Simulation summary

GGA-PBEsol run on pyrite-type iridium oxide, +1% (111) biaxial strain (remark: without LO-TO splitting) finished: highest zone-center phonon = 688 cm-1 [experiment: unstrained IrO2 (rutile, P42/mnm): highest zone-centre phonon = 752 cm⁻¹ (Raman scattering)]
Tersoff (force field) run on trigonal GeSi (#156), uniaxial [11-20] strain of +3.6%, laterally clamped (remark: without LO-TO splitting) finished: highest zone-center phonon = 487 cm-1 [experiment: Si0.5Ge0.5 (diamond-type random alloy, Fd-3m): highest zone-centre phonon = 490 cm⁻¹ (film, 300 K, Raman scattering)]